First-principles data

r²SCAN run on IrNb [P4/mmm, no. 123], Hf substitutional on Nb (Hf_Nb), substitution level 1/16 finished: average DOS within approximately ±0.4 eV of the Fermi level = 0.783 states/eV per atom
PBEsol+SOC run on CdPt5P [P4/mmm, no. 123], neutral Cd on the P site (Cd_P), periodic cell with 28 atoms finished: average DOS within approximately ±0.4 eV of the Fermi level = 0.611 states/eV per atom
r2SCAN+rVV10 run on V4W3Mn [P4/mmm], neutral V-on-Mn antisite, 32-atom cell finished: average DOS within approximately ±0.4 eV of the Fermi level = 0.759 states/eV per atom
GGA-PBEsol run on Ta5MoN6 [P-6], neutral Mo-on-Ta antisite (site 3 of 4), 36-atom cell finished: average DOS within approximately ±0.4 eV of the Fermi level = 0.339 states/eV per atom
HISS run on In5PtBa [P4/mmm, no. 123] finished: average DOS within approximately ±0.4 eV of the Fermi level = 0.298 states/eV per atom
r²SCAN run on Cr3Ge [Pm-3n, no. 223], Fe substitutional on Ge (Fe_Ge), substitution level 1/8 finished: average DOS within approximately ±0.4 eV of the Fermi level = 0.728 states/eV per atom, spin polarization near the Fermi level = -1.45 %, total magnetization of the cell = 3.323 Bohr magnetons, largest local magnetic moment (spin contribution) = 2.580 Bohr magnetons
optB88-vdW run on PtIn2 [Fm-3m], Sn substituting for Pt, 12.5% Sn finished: average DOS within approximately ±0.4 eV of the Fermi level = 0.413 states/eV per atom
OFR2 run on Ti4O5 [I4/m, no. 87], Cd substitutional on Ti (Cd_Ti), doped with 6.25% cadmium finished: average DOS within approximately ±0.4 eV of the Fermi level = 0.405 states/eV per atom
OFR2 run on Ti5ZrC6 [C2/m, no. 12], N substitutional on C (N_C) (site 1 of 2), substitution level 1/18 finished: average DOS within approximately ±0.4 eV of the Fermi level = 0.165 states/eV per atom
TM run on NiMnN2 [I-42d, no. 122], Fe substitutional on Ni (Fe_Ni), substitution level 1/8 finished: average DOS within approximately ±0.4 eV of the Fermi level = 0.692 states/eV per atom
r²SCAN run on CaMgCu [P31m], Fe substituting for Cu (next to 3 Ca and 6 Mg), 1 in 18 finished: average DOS within approximately ±0.4 eV of the Fermi level = 0.582 states/eV per atom, spin polarization near the Fermi level = -2.02 %, total magnetization of the cell = 2.377 Bohr magnetons, largest local magnetic moment (spin contribution) = 2.943 Bohr magnetons
GGA-PBEsol run on Co8FeY2Lu [R3m, no. 160] finished: average DOS within approximately ±0.4 eV of the Fermi level = 1.274 states/eV per atom, spin polarization near the Fermi level = -48.02 %, largest local magnetic moment (spin contribution) = 2.352 Bohr magnetons, LuY2Fe9–LuY2Co9 mixing energy (R-3m endmembers as reference) = -12.82 meV/atom
HSEsol run on D022 TaPd3 [I4/mmm], Pt substituting for Pd (site 2 of 2), 1 in 27 finished: average DOS within approximately ±0.4 eV of the Fermi level = 0.269 states/eV per atom
HSE run on Ru2SrGeP [I4mm, no. 107], Pd substitutional on Ru (Pd_Ru), substitution level 1/10 finished: average DOS within approximately ±0.4 eV of the Fermi level = 0.267 states/eV per atom
HSE run on HfZrAsP [P63mc] finished: average DOS within approximately ±0.4 eV of the Fermi level = 0.213 states/eV per atom
r²SCAN run on Cu2IrO5 [C2/c, no. 15], N substitutional on O (N_O) (2-fold site), substitution level 1/30 finished: average DOS within approximately ±0.4 eV of the Fermi level = 0.616 states/eV per atom
r²SCAN run on Ga2Ir2La [I4/mmm, no. 139], neutral vacant Ga site (Va_Ga), periodic cell with 25 atoms finished: average DOS within approximately ±0.4 eV of the Fermi level = 0.499 states/eV per atom
GGA-PBEsol run on VNbTa2N4 [Pmm2, no. 25], neutral Nb on the vanadium site (Nb_V), periodic cell with 32 atoms finished: average DOS within approximately ±0.4 eV of the Fermi level = 0.140 states/eV per atom
optB88-vdW run on Au2Pt2Mg7 [Imm2, no. 44], Li substitutional on Mg (Li_Mg) (next to 1 Au, 8 Mg and 3 Pt), doped with 4.76% lithium finished: average DOS within approximately ±0.4 eV of the Fermi level = 0.321 states/eV per atom
optB88-vdW run on ZnMgCaBa [F-43m, no. 216], neutral Ba on the Ca site (Ba_Ca), periodic cell with 32 atoms finished: average DOS within approximately ±0.4 eV of the Fermi level = 0.814 states/eV per atom
MS-B86bl run on AlRh3La2 [R-3m, no. 166], neutral Al on the Rh site (Al_Rh), periodic cell with 24 atoms finished: average DOS within approximately ±0.4 eV of the Fermi level = 0.516 states/eV per atom
SOGGA run on MoTiW2Te8 [P1, no. 1], neutral vacant Te site (Va_Te) (site 3 of 4), periodic cell with 24 atoms finished: average DOS within approximately ±0.4 eV of the Fermi level = 0.581 states/eV per atom
r²SCAN run on ε-dititanium nitride finished: average DOS within approximately ±0.4 eV of the Fermi level = 0.467 states/eV per atom
vdW-DF2 run on full-Heusler FeCo2Si finished: average DOS within approximately ±0.4 eV of the Fermi level = 1.200 states/eV per atom, spin polarization near the Fermi level = -66.92 %, largest local magnetic moment (spin contribution) = 2.740 Bohr magnetons; vs experimental value: ordered moment 2.6 μB (L2_1 full Heusler, for Fe, 300 K, XMCD at L2)